Calculated properties

Calculations on the (100) surface of Nb5Au (space group Cmmm) (9.2 Å film) with r2SCAN yield a WF of 4.48 eV. Calculations on Lu substituting for Ca (site 2 of 2) in two-layer pseudowollastonite (CaSiO3) (space group C2/c) (1 in 6) with r2SCAN yield a substitution energy of 2.04 eV. Calculations on beta-NiAl with HSE06 yield an atomic volume of 11.7 A^3/atom. Experiment gives it a volume of 11.96 Å³/atom (diffraction). With HSE06, we obtain for tungsten at the silver position (W<sub>Ag</sub>) in chalcopyrite AgGaTe<sub>2</sub> (site fraction 1/8) a calculated largest gap near E<sub>F</sub> of 0.463 eV and a calculated highest occupied to lowest unoccupied eigenvalue gap of 0.000 eV. In experiments on undoped AgGaTe2 (chalcopyrite, I-42d), the band gap is 1.32 eV (direct). With PBEsol, we obtain for AgAuAl2O4 (space group P-6m2) an orientationally averaged effective hole mass (harmonic average) of 0.434 m₀, a modulus of rigidity (Hill average) of 69.39 GPa, an E<sub>Hill</sub> of 184.7 GPa, a stiffness matrix element C11 of 310.1 GPa and a stiffness matrix element C12 of 93.09 GPa. With PET-MAD-S 1.6 (machine-learned potential), we obtain for orthorhombic CaSn<sub>2</sub>Bi<sub>2</sub> (space group Cmcm, No. 63) (remark: doubtful: it relaxed to a cell whose proportions differ from the given one's by over 8%) a ΔE<sub>f</sub> of -0.26 eV atom⁻¹. Calculations on the (11-20) surface of hexagonal SrZnGa (space group P6<sub>3</sub>/mmc, No. 194) (4.5 Å thick) with HSE06 (remark: doubtful) yield a D(E) averaged from about 0.2 eV below to about 0.2 eV above E<sub>F</sub> of 0.758 states/eV per atom. Calculations on the (11-20) surface of BaPdZnAl (space group R3m) (8.7 Å film) with WC yield a calculated band gap E<sub>g</sub> of 0.00 eV. With PBEsol, we obtain for SmScO3 (space group Pnma) an atomic volume of 12.4 A^3/atom. In the lab, it shows a volume of 12.70 Å³/atom (diffraction). Calculations on the (100) surface of orthorhombic YSc<sub>2</sub>N<sub>3</sub> (space group Pmmn, No. 59) (6.5 Å thick) with HISS yield an ionisation energy of 3.86 eV. Calculations on the (110) surface of Ti5Te4 (space group I4/m) (21.4 Å film) with r2SCAN yield a surface formation energy of 0.41 J m-2. With HSE06, we obtain for the (10-11) surface of rhombohedral Nb<sub>7</sub>Rh<sub>6</sub> (space group R-3m, No. 166) (13.3 Å thick) a D(E) averaged from about 0.2 eV below to about 0.2 eV above E<sub>F</sub> of 0.822 states/eV per atom. With r2SCAN, we obtain for orthorhombic YbPdIr (space group Imma, No. 74) (remark: doubtful: two programs disagree under PBEsol) a ΔE<sub>f</sub> of -0.82 eV atom⁻¹. Calculations on a (11-20) film of GaAl<sub>3</sub>P<sub>3</sub>As (≈10-Å-thick layer, indices in the ordered crystal's lattice basis) with PBEsol yield a CBM depth below vacuum of 4.02 eV. Calculations on a neutral Cu interstitial in zinc-blende TiC (space group F-43m) (54-atom cell) with PBEsol (remark: doubtful) yield a maximum spin magnetic moment on a single atom of 0.000 μ_B. Calculations on a (11-20) film of AuBi<sub>2</sub>As (thickness t ≈ 10 Å (ordered-cell indices), Cu substitution at the outermost Au sites) with r2SCAN yield a WF of 4.35 eV. Calculations on Ge7C (space group Pm) with GFN1-xTB (tight binding) yield a D(E) averaged from about 0.4 eV below to about 0.4 eV above E<sub>F</sub> of 0.120 states/eV per atom. With rVV10, we obtain for triclinic CuC<sub>2</sub>NH<sub>2</sub>Br (space group P-1, No. 2) an atomic volume of 13.6 A^3/atom. Experimentally, CuC2NH2Br (P-1) has a volume of 13.89 Å³/atom (120 K, diffraction). Calculations on a neutral Se vacancy (site 1 of 2) in Y2Se3 (space group C2/m) (30-atom cell, Y-rich) with r2SCAN+D3(BJ)-ATM (remark: doubtful: it includes the strain energy of another functional's geometry) yield an energy of formation of 1.06 eV. With LDA, we obtain for the (110) surface of Pb6S5 (space group C2/m) (11.8 Å film) (remark: doubtful: it includes the strain energy of another functional's geometry) a surface formation energy of 0.42 J m-2. Calculations on the (100) surface of tetragonal Sr<sub>4</sub>Sb<sub>2</sub>O (space group I4mm, No. 107) (7.4 Å thick) with r2SCAN yield an average nearest-neighbor distance ⟨d<sub>NN</sub>⟩ of 2.794 angstrom, a z<sub>max</sub> − z<sub>min</sub> of the slab's atomic positions of 5.515 angstrom and a smallest interatomic separation of 2.489 angstrom. Calculations on Sr4Mg3Al (space group P4/mmm) with SevenNet-0 (machine-learned potential) yield a ΔE<sub>f</sub> of -0.03 eV atom⁻¹. Calculations on the (100) surface of tetragonal InSnBi (space group I4mm, No. 107) (9.0 Å thick) with SOGGA yield a WF of 3.97 eV. With mBEEF, we obtain for Sc10TaGe5 (space group C2/m) (close pair) a D(E) averaged from about 0.4 eV below to about 0.4 eV above E<sub>F</sub> of 0.760 states/eV per atom.